r²SCAN run on Li4CdO3 (Imm2), (132) surface finished: surface energy = 0.75 J/m²
r²SCAN run on CaMo6S8 (R-3) finished: volume = 18.7 Å³ per atom
r²SCAN run on monoclinic Y2PtGa3 intermetallic (Cm, No. 8) finished: formation energy = -0.96 eV per atom
r²SCAN run on V3S (I-42m) finished: formation energy = -0.62 eV per atom
r²SCAN run on sellaite (MgF2) finished: shear modulus = 55 GPa, Young's modulus = 141 GPa; vs measured: shear modulus = 53.9 GPa, Young's modulus = 115 GPa
r²SCAN run on YZr2N3 (P-3m1) finished: formation energy = -1.96 eV per atom
r²SCAN+rVV10 run on CaSO4·2H2O (C2/c), (010) surface finished: surface energy = 0.33 J/m²; vs measured: surface energy = 0.358 J/m² (gypsum, single crystal, (010) face, in air, cleavage)
r²SCAN run on tetragonal strontium cerium hydride (SrCeH4) (P4/mmm, No. 123) (remark: the magnetic order is undecided) finished: largest atomic moment = 0.99 μB, magnetisation = 0.19 T, size of the spin polarisation at Fermi level = 28 %
HSE run on cubic NaPF6 (Fm-3m, No. 225) finished: computed band gap = 9.80 eV
r²SCANh run on mullite-type Bi2Fe4O9 finished: formation energy = -1.64 eV per atom
r²SCAN run on tetragonal calcium nickel silicide (CaNiSi3) (I4mm, No. 107) finished: volume = 15.9 Å³ per atom
GGA-PBEsol run on La3Si2 (P4/mbm), along: 0 0 1 finished: ideal tensile strength = 12.5 GPa, tensile strain at the peak stress = 28 %
r²SCAN run on UZr3Tc4 (Pmmm) finished: bulk modulus = 181 GPa
HSE run on trigonal PbSb2O6 (P-31m, No. 162) finished: computed band gap = 3.34 eV; vs measured: optical gap = 3.54 eV (taking the edge as indirect, at an unstated temperature, by diffuse reflectance, on a powder)
r²SCAN+rVV10 run on CdAsP (C2), (010) surface finished: surface energy = 0.75 J/m²
HSE06 with spin-orbit coupling run on monoclinic strontium silver arsenide (SrAg3As2) (C2/m, No. 12) finished: narrowing of HSE06's band gap by spin-orbit coupling = 0.00 eV